Simulation summary

Ru6PdNiSi4 (Pm) by MACE-MPA-0 (machine-learned potential) (remark: without LO-TO splitting) → maximum zone-center phonon frequency (no LO-TO splitting) 331 cm⁻¹
TiMo (Cmmm), +1% uniaxial strain along [010], other dimensions held by DFT-PBE (remark: without LO-TO splitting) → maximum zone-center phonon frequency (no LO-TO splitting) 225 cm⁻¹
Mg2Cd2SeTe3 (C2) by DFT-r2SCAN (remark: without LO-TO splitting) → maximum zone-center phonon frequency (no LO-TO splitting) 274 cm⁻¹
InGaPAs (P3m1), +2.25% [0001] uniaxial strain by PET-OMAD-S (machine-learned potential) (remark: without LO-TO splitting) → maximum zone-center phonon frequency (no LO-TO splitting) 317 cm⁻¹
Hg3STe2 (P3m1) by Stillinger-Weber (force field) (remark: without LO-TO splitting) → maximum zone-center phonon frequency (no LO-TO splitting) 320 cm⁻¹
ZnO (F-43m), under biaxial strain of +2% in the (111) plane, other dimensions fixed by Tersoff (force field) (remark: without LO-TO splitting) → maximum zone-center phonon frequency (no LO-TO splitting) 630 cm⁻¹ [observed: ZnO (P63mc): highest zone-centre phonon 552 cm⁻¹ (the silent B1 mode, at 10 K, by inelastic neutron scattering, on a single crystal)]
CdHgZnS3 (P3m1), biaxial ε∥ = -2.4%, (0001) plane by Stillinger-Weber (force field) (remark: without LO-TO splitting) → maximum zone-center phonon frequency (no LO-TO splitting) 454 cm⁻¹
MgGeN2 (P3m1), +2.25% shear deformation between [1-100] and [0001] by PET-MAD-S 1.6+D3(BJ) (machine-learned potential) (remark: without LO-TO splitting) → maximum zone-center phonon frequency (no LO-TO splitting) 858 cm⁻¹
GeTiO4 (Cmmm) by DFT-PBE (remark: without LO-TO splitting) → maximum zone-center phonon frequency (no LO-TO splitting) 773 cm⁻¹
TaPbSe2 (P-6m2) by SevenNet-0 (machine-learned potential) (remark: without LO-TO splitting) → maximum zone-center phonon frequency (no LO-TO splitting) 238 cm⁻¹
γ-Si3N4, biaxial ε∥ = -1%, (001) plane by DFT-PBE (remark: without LO-TO splitting) → maximum zone-center phonon frequency (no LO-TO splitting) 953 cm⁻¹ [observed: unstrained Si3N4 (P63/m): highest zone-centre phonon 1047 cm⁻¹ (Raman)]
cubic LaAlO3, -4.5% [111] uniaxial strain by DFT-PBEsol (remark: without LO-TO splitting) → maximum zone-center phonon frequency (no LO-TO splitting) 729 cm⁻¹
SbNbAs2I2 (Imm2) by PET-OMAD-S (machine-learned potential) (remark: without LO-TO splitting) → maximum zone-center phonon frequency (no LO-TO splitting) 258 cm⁻¹
ZnPdO2 (Pmna) by SevenNet-0 (machine-learned potential) (remark: without LO-TO splitting) → maximum zone-center phonon frequency (no LO-TO splitting) 547 cm⁻¹
Cs2Zn3N2Te (P6/mmm) by MACE-MPA-0 (machine-learned potential) (remark: without LO-TO splitting) → maximum zone-center phonon frequency (no LO-TO splitting) 636 cm⁻¹
ZrGe2SiO8 (Cmmm), biaxial ε∥ = -1.6%, (001) plane by DFT-PBEsol (remark: without LO-TO splitting) → maximum zone-center phonon frequency (no LO-TO splitting) 877 cm⁻¹
Ge3As4 (P31c) by DFT-PBEsol (remark: without LO-TO splitting) → maximum zone-center phonon frequency (no LO-TO splitting) 264 cm⁻¹
InSe, isolated sheet by DFT (LDA) (remark: without LO-TO splitting) → maximum zone-center phonon frequency (no LO-TO splitting) 232 cm⁻¹
WRhCd2 (Fm-3m) by MACE-MPA-0 (machine-learned potential) (remark: without LO-TO splitting) → maximum zone-center phonon frequency (no LO-TO splitting) 163 cm⁻¹
ZrO2 (P4_2/nmc), uniaxial ε_[100] = +2%, ε⊥ = 0 by DFT-PBEsol (remark: without LO-TO splitting) → maximum zone-center phonon frequency (no LO-TO splitting) 630 cm⁻¹ [observed: unstrained ZrO2 (tetragonal, P42/nmc): highest zone-centre phonon 648 cm⁻¹ (powder, Raman spectroscopy)]
Cu2O (Pn-3m), +4.5% biaxial strain in the (001) plane by rigid-ion Morse (force field) (remark: without LO-TO splitting) → maximum zone-center phonon frequency (no LO-TO splitting) 746 cm⁻¹ [observed: unstrained Cu2O (Pn-3m): highest zone-centre phonon 79 meV (Γ4- (Γ15-) mode)]
Al4PAs3 (Amm2) by r2SCAN+rVV10 (remark: without LO-TO splitting) → maximum zone-center phonon frequency (no LO-TO splitting) 408 cm⁻¹
GaAlNAs (P3m1) by DFT-r2SCAN (remark: doubtful: differences from other cells or methods may come from unequal k-meshes, smearings or other settings; without LO-TO splitting) → maximum zone-center phonon frequency (no LO-TO splitting) 675 cm⁻¹
Sr2ZrHfO6 (P4mm) by DFT-PBE (remark: without LO-TO splitting) → maximum zone-center phonon frequency (no LO-TO splitting) 755 cm⁻¹
NaLiSi2 (Imm2) by DFT-PBE (remark: without LO-TO splitting) → maximum zone-center phonon frequency (no LO-TO splitting) 562 cm⁻¹
YAlO3 (R32) by MACE-MPA-0+D3(BJ) (machine-learned potential) (remark: without LO-TO splitting) → maximum zone-center phonon frequency (no LO-TO splitting) 692 cm⁻¹
Cd4S3Te (P3m1), under biaxial strain of -3.6% in the (0001) plane, other dimensions fixed by DFT-r2SCAN (remark: without LO-TO splitting) → maximum zone-center phonon frequency (no LO-TO splitting) 320 cm⁻¹
rock-salt HfN (Fm-3m) by DFT-r2SCAN (remark: without LO-TO splitting) → maximum zone-center phonon frequency (no LO-TO splitting) 500 cm⁻¹
Na3LiBr4 (P-43m) by DFT-PBEsol (remark: without LO-TO splitting) → maximum zone-center phonon frequency (no LO-TO splitting) 291 cm⁻¹
InNi2BiSb2 (R3m) by PET-OMat-S (machine-learned potential) (remark: without LO-TO splitting) → maximum zone-center phonon frequency (no LO-TO splitting) 172 cm⁻¹
AlVO2Se2 (Cmmm) by PET-OMat-S (machine-learned potential) (remark: without LO-TO splitting) → maximum zone-center phonon frequency (no LO-TO splitting) 802 cm⁻¹
BiRuFe2O6 (R3) by SevenNet-l3i5 (machine-learned potential) (remark: without LO-TO splitting) → maximum zone-center phonon frequency (no LO-TO splitting) 546 cm⁻¹